With DFT-PBEsol, we obtain for HfZr<sub>2</sub>NbO<sub>8</sub> [P-4m2, tetragonal] (at a pressure of 12 GPa) a volume per atom of 10.2 Å³ per atom.
With DFT-PBEsol, we obtain for β-divanadium nitride [P-31m, trigonal] a volume per atom of 10.2 Å³ per atom.
With MACE-MPA-0 (machine-learned potential), we obtain for In<sub>6</sub>Sn [C2/m, monoclinic] (biaxial ε<sub>∥</sub> = -1.5%, (001) plane) (remark: doubtful: it relaxed to a cell whose proportions differ from the given one's by over 8%) a volume per atom of 27.1 Å³ per atom.
With SevenNet-0 (machine-learned potential), we obtain for A-neodymium sesquioxide a volume per atom of 15.7 Å³ per atom. Measurements on Nd2O3 (P321) find a volume of 15.35 Å³/atom (diffraction).
Calculations on PtAg<sub>3</sub> [Cmmm, orthorhombic] with DFT-PBEsol yield a volume per atom of 16.2 Å³ per atom.
With DFT-PBEsol, we obtain for FeCoSi<sub>2</sub> [P2<sub>1</sub>, monoclinic] a volume per atom of 10.7 Å³ per atom.
Calculations on CdI2-type hafnium(IV) selenide with PBE+D3(BJ) yield a volume per atom of 24.2 Å³ per atom.
Calculations on ordered W<sub>0.5</sub>Mo<sub>0.5</sub>S<sub>2</sub> [Pmma, orthorhombic] with GFN1-xTB (tight binding) (remark: doubtful: it relaxed to a cell whose proportions differ from the given one's by over 8%) yield a volume per atom of 17.3 Å³ per atom.
Calculations on LuSc2N3 [Immm] (+0.8% uniaxial strain along [001]) with DFT-r2SCAN yield a volume per atom of 12.2 Å³ per atom.
With Stillinger-Weber (force field), we obtain for mercury(II) telluride [F-43m, cubic] (+0.8% [110] uniaxial strain) a volume per atom of 33.8 Å³ per atom. Experiment gives unstrained HgTe (F-43m) a volume of 33.70 Å³/atom (diffraction).
Calculations on SnZr2MoS8 [P3m1] with GFN1-xTB (tight binding) (remark: doubtful: it relaxed to a cell whose proportions differ from the given one's by over 8%) yield a volume per atom of 19.5 Å³ per atom.
Calculations on Hg<sub>2</sub>B [P4<sub>2</sub>/mnm, tetragonal] with PET-MAD-S 1.6 (machine-learned potential) yield a volume per atom of 18.8 Å³ per atom.
With PBE+D3(BJ), we obtain for 1T-platinum(IV) selenide a volume per atom of 19.8 Å³ per atom. Experiment gives it a volume of 20.18 Å³/atom (diffraction).
With DFT-PBEsol, we obtain for ordered Cd<sub>0.75</sub>Zn<sub>0.25</sub>Te [Cm, monoclinic] (biaxial ε<sub>∥</sub> = +1.5%, (001) plane) a volume per atom of 33.0 Å³ per atom.
With PET-MAD-S 1.6 (machine-learned potential), we obtain for HgZnSeTe [R3m, rhombohedral] a volume per atom of 28.9 Å³ per atom.
Calculations on Nb<sub>5</sub>Al<sub>2</sub>C<sub>3</sub> [R-3m, rhombohedral] (biaxial ε<sub>∥</sub> = +2.25%, (0001) plane) with DFT-PBEsol yield a volume per atom of 14.0 Å³ per atom.
Calculations on tin(IV) oxide [I-42d, tetragonal] with PBE+D3(BJ) yield a volume per atom of 21.6 Å³ per atom. When SnO2 (P42/mnm) is measured, the volume is 11.92 Å³/atom (diffraction).
Calculations on CaBi<sub>3</sub> [Pm-3m, cubic] with DFT (LDA) yield a volume per atom of 28.7 Å³ per atom.
Calculations on tetragonal calcium titanium trioxide [I4/mcm, tetragonal] (+0.75% [100] uniaxial strain) with DFT-PBE yield a volume per atom of 11.5 Å³ per atom. Measurements on unstrained CaTiO3 (I4/mcm) find a volume of 11.76 Å³/atom (298 K, diffraction).
Calculations on NiFe [Fd-3m, cubic] with SevenNet-0 (machine-learned potential) yield a volume per atom of 11.3 Å³ per atom. As measured, NiFe (P4/mmm) has a volume of 11.49 Å³/atom (diffraction).
With DFT-PBEsol, we obtain for Ge6S5Se [P2/m] a volume per atom of 19.4 Å³ per atom.
Calculations on Li<sub>2</sub>MgPb [Fm-3m, cubic] with PET-MAD-S 1.6 (machine-learned potential) yield a volume per atom of 19.3 Å³ per atom. Measurements on it find a volume of 19.49 Å³/atom (diffraction).
Calculations on PtNi<sub>3</sub>GeSi<sub>3</sub> [Pm, monoclinic] (+1.5% [100] uniaxial strain) with DFT (LDA) yield a volume per atom of 12.8 Å³ per atom.
Calculations on rutile GeO2 [P42/mnm] (at 12 GPa) with MACE-MPA-0 (machine-learned potential) yield a volume per atom of 9.2 Å³ per atom. Experimentally, GeO2 (P42/mnm) at ambient pressure has a volume of 9.22 Å³/atom (diffraction).